First-principles data

* WGa₄ [Im3̄m, No. 229]: r2SCAN meta-GGA V/N 20 A^3/atom
* Ca/ZnS(3 ML)/Si(110): our DFT code (r2SCAN) Schottky barrier to the conduction band 0.340 eV
* ThPt₆B₂ [C2/m, No. 12]: r2SCAN meta-GGA V/N 16 A^3/atom
* TmCuIn [P6̄2m, No. 189]: r2SCAN meta-GGA (remark: 4f moments left out) magnetic moment per atom 0.0 μB/atom
* TlCdAsS₃ [C2/m, No. 12], (001) surface: HSE06, with the vacuum from r2SCAN+rVV10 IP (HSE06) 4.68 eV, electron affinity χ of the lowest-energy surface calculated with HSE06 2.64 eV
* TlPb₂Cl₂F₅ [C2/m, No. 12], (100) surface: r2SCAN+rVV10 (remark: perhaps lowered by a distortion) surface energy 0.2 J m⁻²
* tantalum-doped WS₂ with a dopant concentration of 10^20.67 cm⁻³, grown at 1100 °C and anion share 0.85: VASP (PBEsol) (remark: an upper limit) log10 of the compensating charge concentration in cm⁻³ 12
* VMo3S7 [R3]: r2SCAN meta-GGA calculated density 4.65 g/cm^3, decomposition energy (negative if stable) 89 meV per atom, atomization energy per atom 4.79 eV atom⁻¹
* Tb₂AlC₂H [R3̄m, No. 166]: r2SCAN meta-GGA calculated density 7.27 g/cm^3, Fermi-level density of states 0.032 per eV per atom
* Nd₃Cu₄Si₄ [Immm, No. 71], (121) surface: r2SCAN meta-GGA r2SCAN molecular adsorption energy of H₂ -0.16 eV
* TiTeS [P3m1, No. 156]: r2SCAN+D4 calculated density 4.74 g/cm^3, decomposition energy (negative if stable) 20 meV per atom, Fermi-level density of states 0.30 per eV per atom
* LaNiSnH [Pnma, No. 62], (001) surface, without spin polarization: r2SCAN+rVV10 surface energy 1.2 J m⁻²
* CdThV₂O₈ [I4̄m2, No. 119]: r2SCAN+rVV10 calculated density 5.74 g/cm^3, decomposition energy (negative if stable) -19 meV per atom, atomization energy per atom 6.20 eV atom⁻¹
* Ti₃Pt [Pm3̄n, No. 223]: r2SCAN+rVV10 calculated band gap 0.0 eV [experiment: band gap 0 eV (A15, a metal, no gap)]
* Yb₈Si₁₁ [Imm2, No. 44]: r2SCAN+rVV10 heat of formation -0.7 eV atom⁻¹
* niobium-doped WS₂ containing 20 mol% MoS₂, with a dopant concentration of 10^20.6 cm⁻³, grown at 1000 °C and anion share 0.8: our DFT code (r2SCAN) log₁₀ of the hole density in cm⁻³ 20.60, thermodynamic supersaturation -0.153 eV
* α-LaB₃O₆: r2SCAN meta-GGA surface energy weighted by Wulff facet area fractions 0.68 J m⁻², surface area fraction of the dominant form on the equilibrium crystal shape 31 %, flatness of the crystal's equilibrium form 1.22, elongation ratio of the Wulff shape 1.74, Wulff crystal sphericity 0.83, formation energy of a 5 nm nanoparticle -2.914 eV atom⁻¹
* Li₂ZrN₂ [P3̄m1, No. 164]: r2SCAN, with faces that PET-OMat relaxed and DFT didn't E_form (5 nm NP, MLFF-only slab relaxation) -1.246 eV atom⁻¹
* KNi₂As₂ [I4/mmm, No. 139], (001) surface, without spin polarization: DFT (PBE) work function Φ 1.2 eV
* PtRhF5 [Imma]: r2SCAN meta-GGA V/N 15 A^3/atom
* Si grown at 450 °C and doped with Ga to 10^16.2 cm⁻³: HSE (25% exact exchange in Si, 33% in Ge) defect energies with mass action (remark: an upper limit) log10 of the compensating charge concentration in cm⁻³ 12
* Mg₂Hf₃ [P3̄m1, No. 164], face: (0 0 1): r2SCAN, with faces that a learned potential relaxed and DFT didn't 5 nm particle formation energy from slabs optimized with a machine learning potential rather than DFT 0.297 eV atom⁻¹
* antifluorite Ir₂P: r2SCAN meta-GGA V/N 14 A^3/atom [experiment: volume 14.19 Å³/atom (diffraction)]
* ThNF [F4̄3m, No. 216]: r2SCAN meta-GGA V/N 15 A^3/atom